monoclinic WMoO4 (#8), two-dimensional (2D) nanosheet, 3 layers by PBE+D3(BJ) => ionization energy 6.25 eV
rhombohedral MgZnO2(11-20) (#160), 6.5 Å film by DFT-LDA => ionization energy 6.02 eV
InAlPAs (P3m1), (11-20) surface, 4.1 Å film by PBE+D3(BJ) => ionization energy 5.65 eV
CdI2-type stannic selenide, two-dimensional (2D) nanosheet, 2 layers by r2SCAN meta-GGA => ionization energy 6.26 eV
B1 rubidium bromide(110), 4.8 Å film by r2SCAN meta-GGA => ionization energy 5.98 eV
SrMgO2 (Pnma), (001) surface, 5.4 Å film by PBE+D3(BJ) => ionization energy 5.45 eV
Sc3In2AlN6 (C2/m), (100) surface, 20.3 Å film by DFT (PBE) => ionization energy 3.85 eV
BiSb3S3Te3, neutral S vacancy (next to 2 Bi and 1 Sb) in a sheet, 20-atom cell by r2SCAN meta-GGA (remark: doubtful) => ionization energy 5.07 eV
α-copper(I) gallium oxide(11-20), 8.9 Å film by optB88-vdW => ionization energy 4.94 eV
SnGe2Te3 (Cm), (010) surface, 4.2 Å film by DFT (PBE) => ionization energy 4.49 eV
orthorhombic IrSbTe(010) (#29), 12.8 Å film by r2SCAN meta-GGA => ionization energy 5.07 eV
alpha-divanadium pentoxide(010), 5.8 Å film by DFT (PBE) => ionization energy 6.62 eV
zinc blende ZnSe(110), 14.2 Å film by DFT-LDA => ionization energy 5.90 eV; vs measured: ionisation energy = 6.82 eV ((110) face)
beta-YPS(110), 16.1 Å film by DFT-LDA => ionization energy 6.51 eV
rutile titanium(IV) oxide(001) (#136), 4.5 Å film by PW91 => ionization energy 5.49 eV; vs measured: ionisation energy = 7.36 eV (single crystal, (001) face, photoelectron spectroscopy)
Na3PSe4 (P-421c), (100) surface, 11.1 Å film by PBE0@PBE => ionization energy 6.44 eV
orthorhombic stannous sulfide(010) (#62), 8.0 Å film by SCAN => ionization energy 5.09 eV; vs measured: SnS (Pnma): ionisation energy = 4.71 eV (single crystal, 300 K, XPS)
rhombohedral Bi2Te2Se (#160), two-dimensional (2D) nanosheet, 1 layer by HSE06@PBE (remark: doubtful) => ionization energy 6.11 eV
trigonal SiH (#164), two-dimensional (2D) nanosheet, 2 layers by r²SCAN+rVV10 => ionization energy 5.29 eV
2H-tungsten(IV) telluride (#194), two-dimensional (2D) nanosheet, 1 layer by HSE06@PBE => ionization energy 4.83 eV
brannerite-type cadmium metavanadate(010) (#12), 7.1 Å film by DFT (PBEsol) => ionization energy 7.00 eV
orthorhombic ScInN2(010) (#59), 6.9 Å film by rev-vdW-DF2 => ionization energy 4.39 eV
trigonal In3PAsSb(11-20) (#156), 6.6 Å film by HSEsol => ionization energy 5.37 eV
diarsenic triselenide, two-dimensional (2D) nanosheet by HSE06 hybrid DFT => ionization energy 5.62 eV